First-principles data

Crystal, Space group, Case, Theory, Remark, Maximum zone-center phonon frequency (no LO-TO splitting) [cm⁻¹], observed
Ag3TiAl4, P4/mmm, on the lattice of Ag3CoAl4, MACE-MPA-0 (machine-learned potential), without LO-TO splitting, 320, -
GeBi₂SeTe₃, "R3m, no. 160", (11-20) in-plane biaxial strain of +3.6%, rVV10, without LO-TO splitting, 164, -
α-GeTe, R3m, +2.25% shear strain between [0001] and [1-100], optB88-vdW, doubtful: the differences between the cells may be largely numerical noise or rounding; without LO-TO splitting, 148, "unstrained GeTe (rhombohedral ferroelectric, R3m): highest zone-centre phonon = 127 cm⁻¹ (Raman scattering)"
beta-MoSi2, P6222, -, DFT-r2SCAN, without LO-TO splitting, 419, MoSi2 (I4/mmm): highest zone-centre phonon = 440 cm⁻¹ (Raman scattering)